First-principles data

Calculations on rhombohedral Bi2AgRbSe4 [R3m] with r2SCAN+rVV10 yield a density of 6.53 g/cm³, an energy above competing phases of 36 meV/atom and a cohesive energy of 3.08 eV/atom. With r2SCAN, we obtain for hexagonal Ni4GdB [P6/mmm] a largest atomic moment of 7.06 μB, a magnetisation of 1.11 T, a size of the spin polarisation at Fermi level of 8 % and a lead of parallel spins over the best other order of 7 meV per magnetic atom. When it is measured, the saturation moment per atom is 1.17 μB. With r2SCAN, we obtain for cubic AlWCo2 [Fm-3m] a largest atomic moment of 1.37 μB, a magnetisation of 0.68 T, a size of the spin polarisation at Fermi level of 88 % and a lead of parallel spins over the best other order of 100.8 meV per magnetic atom. Calculations on cubic InDy3C [Pm-3m] with r2SCAN+rVV10 (remark: 4f moments left out) yield a magnetic moment of 0.00 μB per atom. Calculations on triclinic SnS4 [P-1] with the RPA on formation and cohesion (on PBEsol's orbitals) yield a cohesive energy by the RPA of 3.04 eV per atom. Calculations on NiCoFe2Se8 [P-1] with r2SCAN+rVV10 yield a volume of 16.6 Å³ per atom. With HSE06, we obtain for Mg2P2Se6 [R-3] a calculated band gap of 3.01 eV. With PBE, we obtain for orthorhombic CrBaSb3 [Cmcm] a formation energy of -0.34 eV per atom. Calculations on NaLaTc2O6 [R32] with r2SCAN yield a density of 6.31 g/cm³, an energy above competing phases of -28 meV/atom and a cohesive energy of 5.75 eV/atom. Calculations on orthorhombic SnSe [Pmmn] with r2SCAN yield a volume of 27.7 Å³ per atom. Experimentally, SnSe (Fm-3m) has a volume of 27.27 Å³/atom (diffraction). Calculations on NpNi [Fd-3m] with r2SCAN yield a bulk modulus of 143 GPa. With HSE06, we obtain for orthorhombic SnHgK2 [Cmcm] a calculated band gap of 0.24 eV. Calculations on orthorhombic TlPtCs [Pnma] with r2SCAN yield a formation energy of -0.16 eV per atom. With r2SCAN+U, we obtain for cubic MoCoRa2O6 [Fm-3m] a largest atomic moment of 2.66 μB, a magnetisation of 0.00 T and a lead of parallel spins over the best other order of -7 meV per magnetic atom. With r2SCAN+rVV10, we obtain for trigonal HfCu2S2Cl2 [P-3m1] a formation energy of -1.16 eV per atom. With r2SCAN, we obtain for hexagonal AlInBa [P-6m2] a magnetic moment of 0.00 μB per atom. With r2SCAN, we obtain for tetragonal BeSrF4 [I4_1/a] a volume of 12.2 Å³ per atom. Calculations on monoclinic FeVO4·H2O [C2/c] with r2SCAN+U yield a formation energy of -1.73 eV per atom. Calculations on cubic TlCe3C [Pm-3m] with r2SCAN yield a volume of 25.7 Å³ per atom. Calculations on rhombohedral FeAg3Cl6 [R3] with r2SCAN+U+rVV10 yield a volume of 22.0 Å³ per atom. Calculations on tetragonal NaCsH2 [P4/nmm] with r2SCAN+rVV10 yield a volume of 21.9 Å³ per atom. Calculations on tetragonal Cr2GdSi2 [I4/mmm] with r2SCAN yield a density of 6.12 g/cm³, a cohesive energy of 4.61 eV/atom and a states at Fermi level of 0.45 per eV per atom. With HSE06 with spin-orbit coupling, we obtain for AgAuBr4 [P21/c] a calculated band gap of 1.10 eV. With r2SCAN, we obtain for tetragonal CuMn2Ge [P4/mmm] a formation energy of -0.09 eV per atom.